Formula, Symmetry, Theory, Result, measured
Cs3Cu2I5, Pnma, HSE06+D3, calculated Eg 3.98 eV, "optical gap = 4.25 eV (as the lowest-energy peak, at 10 K, by photoluminescence excitation spectroscopy, on a single crystal)"
cubic Laves phase Al2Ca, -, LAK, stiffness matrix element C33 134 GPa; stiffness matrix element C44 46.9 GPa; stiffness matrix element C66 46.9 GPa, -
AgSbO3, "Fd-3m, No. 227", "r²SCAN, corrected for spin-orbit coupling", ΔEf -1.14 eV per atom, -
dolomite CaMgC2O6, "R-3, No. 148", DFT (r2SCAN), lattice parameter a 4.813 Å; c 15.980 Å, "a = 4.81, c = 16.01 Å (dolomite)"